Simulation summary

CsKMoF6 (space group F-43m)
functional: GGA-PBE
volume: 20.9 Å³/atom

HfCoNiSi2 (space group No. 119), +3% strain along [001], no Poisson relaxation
functional: GGA-PBE
mean distance to the nearest neighbour: 2.406 Å
shortest distance from Co to its first shell of neighbours: 2.284 Å
longest distance from Co to its first shell of neighbours: 2.284 Å

HfPtS4 (space group No. 10)
functional: PBE+D3(BJ)
remark: doubtful
mean electronic relative permittivity: 12.47
long-wavelength refractive index (mean over directions): 3.531

Pb2SSe (space group P4mm)
functional: r2SCAN+rVV10
theoretical band gap: 0.47 eV
observed: PbS0.5Se0.5 (alloy, Fm-3m): band gap = 0.33 eV (300 K)

ordered Cd0.5Hg0.5Se0.25S0.25Te0.5 (space group No. 25)
functional: SevenNet-0 (machine-learned potential)
formation energy: -0.35 eV/atom

vacancy-ordered double perovskite Cs2TeI6
functional: r²SCAN
volume: 46.7 Å³/atom

HfVSe4 (space group Pc)
functional: DFT-LDA
density of states within about 0.4 eV of the Fermi level: 0.388 states/eV per atom
spin polarisation near the Fermi level: 73.42 %
largest spin moment on one atom: 1.347 μB

Ga5In3N8 (space group P3m1)
functional: PET-OMat-S (machine-learned potential)
formation energy: -0.24 eV/atom

PbSnSSe (space group No. 160), biaxial ε∥ = +0.8%, (0001) plane
functional: GGA-PBEsol
theoretical band gap: 0.00 eV

ordered Hf0.5Zr0.5O2 (space group No. 7), biaxial ε∥ = -1.5%, (001) plane
functional: PET-OMat-S+D3(BJ) (machine-learned potential)
volume: 11.5 Å³/atom

NaCrNbO5 (space group No. 15)
functional: PBE+U
largest spin moment on one atom: 1.950 μB

MgPb2TeO6 (space group Fm-3m), -0.75% biaxial strain in the (001) plane
functional: r²SCAN
remark: without LO-TO splitting
highest zone-center phonon: 779 cm-1
observed: unstrained MgPb2TeO6 (Fm-3m): highest zone-centre phonon = 761 cm⁻¹ (powder, Raman)

CsCl-type CoAl
functional: MS2
density of states within about 0.2 eV of the Fermi level: 0.317 states/eV per atom
mean Fermi velocity: 2.723 10⁵ m/s

ordered Hf0.25Ti0.75O2 (space group No. 12), biaxial ε∥ = +3%, (100) plane
functional: GGA-PBEsol
mean in-plane stress, positive in tension: 9.764 GPa

rock-salt HfN
functional: DFT-LDA
elastic constant C44: 126.5 GPa
Poisson's ratio (Hill average): 0.261
longitudinal speed of sound in a polycrystal: 6.163 km/s
transverse speed of sound in a polycrystal: 3.505 km/s
elastic Debye temperature: 519.8 K
observed: C44 = 150 GPa (rock salt), Poisson's ratio = 0.25 (cubic), Debye temperature = 421 K (B1, calorimetric, computed per mole of metal atoms, not per mole of all atoms, low-temperature specific heat)

V2CO (space group No. 123)
functional: GGA-PBE
remark: not the ground state
formation energy: -1.02 eV/atom

GeTiO4 (space group Cmmm)
functional: SevenNet-l3i5 (machine-learned potential)
formation energy: -2.32 eV/atom

Sb2Se3 (space group No. 12)
functional: r2SCAN+rVV10
theoretical band gap: 0.75 eV
observed: Sb2Se3 (Pnma): band gap = 1.2 eV (300 K)

27R-SiC, biaxial ε∥ = +1.2%, (0001) plane
functional: MACE-MPA-0 (machine-learned potential)
volume: 10.8 Å³/atom
observed: unstrained SiC (27-layer polytype, R3m): volume = 10.34 Å³/atom (diffraction)

ordered Ge0.5Si0.5O2 (space group No. 150), biaxial ε∥ = -0.8%, (0001) plane
functional: GGA-PBE
energy relative to the unstrained cell: 0.632 meV/atom
mean in-plane stress, positive in tension: -0.559 GPa

CoNiCu (space group No. 42)
functional: GGA-PBE
magnetic moment: 0.74 μB/atom

Dy6Co3Sn14 (space group No. 25)
functional: GGA-PBE
formation energy: -0.45 eV/atom

Ti3N2O3 (space group No. 36), biaxial ε∥ = +0.8%, (001) plane
functional: AM05
electron effective mass: 1.41 m_e

Fe2BiAsO6 (space group No. 36)
functional: r²SCAN
magnetic moment: 0.00 μB/atom